At the GGA-PBE level, monoclinic TiNbN2 (space group C2/m, #12) (-1% biaxial strain in the (001) plane) shows a density of states within about 0.4 eV of the Fermi level of 0.422 states/eV per atom. At the GGA-PBEsol level, orthorhombic LaAlO3 (space group Imma, #74) (+2% uniaxial strain along [001]) shows an energy relative to the unstrained cell of 4.028 meV/atom and a uniaxial stress, positive in tension of 6.183 GPa. At the GGA-PBE level, phenacite-type Ge3N4 (-0.75% biaxial strain in the (0001) plane) (remark: doubtful: it includes the strain energy of another functional's geometry) shows an energy relative to the unstrained cell of 8.710 meV/atom. At the GGA-PBEsol level, cubic BaZrO3 (space group Pm-3m) (-1.2% biaxial strain in the (110) plane) shows a calculated band gap of 3.01 eV. Measurements on unstrained BaZrO3 (perovskite, Pm-3m) find a band gap of 5.0 eV (powder, optical spectroscopy).